Computed values

## InBiSe$_{3}$ [R3m, rhombohedral]
r²SCAN+rVV10 results
density: 6.85 g/cm³
energy above competing phases: 4 meV/atom
cohesive energy: 3.21 eV/atom

## CuY$_{2}$KS$_{4}$ [Cmcm, orthorhombic]
r²SCAN results
volume: 22.7 Å³ per atom
experiment: volume 22.50 Å³/atom (diffraction)

## BeGeP$_{2}$ [I$\bar{4}$2d, tetragonal]
r²SCANh results
theoretical band gap: 1.64 eV

## PtCa$_{3}$Cs [P2$_{1}$/c, monoclinic]
r²SCAN results
remark: the magnetic order is undecided
largest atomic moment: 0.02 μB
magnetisation: 0.01 T
size of the spin polarisation at Fermi level: 22 %

## germanium(II) sulfide (GeS) [Pnma, orthorhombic]
r²SCAN+rVV10 results
volume: 21.3 Å³ per atom

## ZrC53 [F-43m]
r²SCAN results
magnetic moment: 0.00 μB per atom

## Sn$_{2}$RuBa$_{6}$ [Fm$\bar{3}$m, cubic]
r²SCAN+rVV10 results
bulk modulus: 22 GPa

## CrTlGeSeS$_{3}$ [P$\bar{1}$, triclinic]
HSE06 results
theoretical band gap: 1.70 eV